Computed values

Crystal	Space group	System	Theory	Remark	Calculated Eg [eV]	experiment
RhCo7	P-6m2	biaxial ε∥ = -1.2%, (11-20) plane	r2SCAN	-	0.00	-
IrCo3Ni	Imm2	biaxial ε∥ = -2%, (010) plane	SOGGA	-	0.00	-
Sr2Ca2MgCdP4	Cm	-	GW (G₀W₀@HSE06)	-	2.20	-
Li4Ba2SrCaP4	C2/m	-	HSE06	-	1.56	-
Cs4WO5	I4	-	MGGAC	-	3.85	-
ZnO2	Pa-3	+3% [110] uniaxial strain, lateral dimensions fixed	HSE06	-	4.23	ZnO2 (Pa-3): band gap = 4.5 eV (nanostructure, optical measurement)
Rh6PdCu	C2/m	biaxial ε∥ = -0.75%, (001) plane	HISS	-	0.00	-
Ni	Fm-3m	-0.75% uniaxial strain along [111]	OFR2	-	0.00	unstrained Ni (Fm-3m): band gap = 0 eV (a metal, no gap)
Mo5Ge3	I4/mcm	+0.75% strain applied along the [001] axis	HSE06	-	0.00	unstrained Mo5Ge3 (I4/mcm): band gap = 0 eV (metallic, no gap)
C7H8N4S	P2_1	at 1 GPa	TASK	-	3.10	-
C16H10O4S10	P-1	at 1 GPa	HSE06+D3(BJ)	doubtful: the cell isn't fully relaxed	1.34	-
Lu4AsTe3	Cmmm	-	OFR2	-	0.00	-
KCO2H	Cmcm	-	DSH	-	9.27	-
In3Ga4BN8	P3m1	-	HSE06	-	1.40	-
C14H8S2	P2_1/c	at 4 GPa	HSE06+D3	-	2.95	-
XeBr2	I4/mmm	-	r2SCANh	-	3.18	-
C6HCl2N3O6	C2	-	r2SCAN+rVV10	-	2.90	-
rock salt LuBi	Fm-3m	-	HSE06	-	0.00	band gap = 0 eV (metallic, no gap)
CuV2O6	P-1	-2% uniaxial strain along [001]	r2SCAN	-	1.33	-
Mg3LiCu2	P4/mmm	-	HSE06	-	0.00	-
ordered InAs0.5P0.5	P4/nmm	-	HSE06	-	0.00	-
NbW4S9Te	R3m	-	rev-vdW-DF2	-	0.00	-
CoPt3GeSi3	Pm	biaxial ε∥ = -0.8%, (010) plane	PBEsol	-	0.00	-
C9H5N	P-1	at 0.5 GPa	RS-DDH	-	5.05	-